Simulation summary

Fe3Ni4Ge in P4/mmm (at 8 GPa) was studied in SevenNet-l3i5 (machine-learned potential), where its lowest optical phonon at the zone centre (negative if imaginary) equals 103.3 cm⁻¹.

Within LDA, Hg₂SiTe₄ in I4̄2m, #121 is found to have a volume of 32 Å³/atom.

ZrTi2MoGe2 in P4mm was studied in AM05, where its formation energy equals -0.5 eV/atom.

As₃SScY₃ in Amm2, #38 was studied in LDA (remark: doubtful: it includes the strain energy of another functional's geometry), where its energy of mixing from Sc4As3S and Y4As3S in the Cmmm structure equals 23.50 meV/atom.

GeSi₃ in Pmmn, #59 (biaxially strained by +3% in the (001) plane) was studied in PBEsol, where its volume equals 21 Å³/atom.

BiF₆Rb₃ in R3, #146 was studied in PBEsol, where its formation energy equals -2.6 eV/atom.

Bi₂K₂O₅ in P1, #1 was studied in PBEsol, where its static dielectric constant equals 11.

Measurements on Sr3Fe2O5 (Immm) at ambient pressure find an ordered moment of 2.76 μB (for Fe, 1.4 K, neutron powder diffraction). Sr3Fe2O5 in Immm (at 4 GPa) was studied in r2SCAN+rVV10, where its density of states within about 0.2 eV of the Fermi level equals 0.220 states/eV per atom, its spin polarisation near the Fermi level equals -66.69 % and its largest spin moment on one atom equals 3.212 μB.